DFT results

At the PW91 level, half-Heusler SnPtMn in F-43m, cubic (at 3 GPa) shows a mean density of states in a window of roughly ±0.2 eV centred on E_F of 0.594 states/eV per atom, a Fermi-surface average of v_F of 5.104 10⁵ m/s, a spin polarisation near the Fermi level of -17.00 % and a highest spin moment of any atom of 3.549 Bohr magnetons. Experiment gives SnPtMn (cubic half-Heusler, F-43m) at ambient pressure an ordered moment of 3.52 μB (for Mn, 2 K, powder neutron diffraction).
According to MACE-MPA-0+D3(BJ) (machine-learned potential), GaInN2 in P3m1, trigonal (P3m1 order with 12% unlike pairs) has a V/N of 13.6 Å³ per atom.
At the GGA-PBE level, delafossite CoPdO2 (at 6 GPa) shows a V/N of 10.2 Å³ per atom.
At the GGA-PBEsol level, WCo3 in Pm-3m shows an elastic constant C12 of 222.2 GPa, an elastic constant C44 of 209.9 GPa, a highest spin moment of any atom of 0.229 Bohr magnetons, a Poisson's ratio (Hill) of 0.265, a polycrystalline longitudinal sound velocity of 6.304 km s⁻¹ and a shear sound speed (polycrystalline) of 3.565 km s⁻¹.
According to r²SCAN, In4Ni in I4/mmm, tetragonal has a V/N of 21.6 Å³ per atom.
According to HSE06@PBE, an isolated sheet of Al2PBr has a theoretical E_gap of 1.02 eV.
At the r²SCAN level, Zn3CdO4 in P3m1, trigonal (remark: doubtful: it includes the strain energy of another functional's geometry) shows an enthalpy of formation of -1.50 eV atom⁻¹.
According to GGA-PBEsol, GaSc4N5 in R-3m, rhombohedral has a K_0 of 215 GPa.
At the r²SCAN level, Pt2CoSi6 in Immm, orthorhombic shows a mean density of states in a window of roughly ±0.2 eV centred on E_F of 0.153 states/eV per atom.
At the PET-OMat-S (machine-learned potential) level, La3BaP3S in P-6m2, hexagonal (remark: without LO-TO splitting) shows a maximum zone-center phonon frequency (no LO-TO splitting) of 257 1/cm.
At the MEAM (force field) level, Co2FeMn in P4/mmm, tetragonal shows a VRH shear modulus G of 56.67 GPa, a VRH Young's modulus of 154.9 GPa, an elastic constant C11 of 211.8 GPa, an elastic constant C12 of 192.3 GPa, an elastic constant C13 of 174.9 GPa and an elastic constant C33 of 240.9 GPa.
At the SCAN level, PbAgPtMn in F-43m, cubic shows a net magnetic moment μ of 1.09 μB per atom.
At the GGA-PBEsol level, InAgCs2Cl6 double perovskite in Fm-3m, cubic (-1% uniaxial strain along [111]) shows an a-axis length of 10.37 angstrom, a mass per unit volume of 4.176 g cm⁻³, a mean nearest-neighbour distance of 2.766 angstrom, a shortest Ag–X distance (X in the first shell) of 2.655 angstrom, a maximum first-shell Ag–neighbour separation r_max of 2.655 angstrom and a mean strain normal to the load axis of 0.350 %. As measured, unstrained InAgCs2Cl6 (cubic double perovskite (elpasolite), Fm-3m) has a = 10.47 Å (300 K, powder XRD).
According to GGA-PBEsol, Ti2Si3C5 in R3m, rhombohedral (+2.4% biaxial strain in the (0001) plane) has a CBM effective mass of 0.72 m_e.
At the SevenNet-l3i5 (machine-learned potential) level, SnTaBa2O6 in P4/mmm, tetragonal shows a V/N of 14.7 Å³ per atom.
According to rev-vdW-DF2, Zr2Si3C4Ge in R3m, rhombohedral has a V/N of 13.8 Å³ per atom.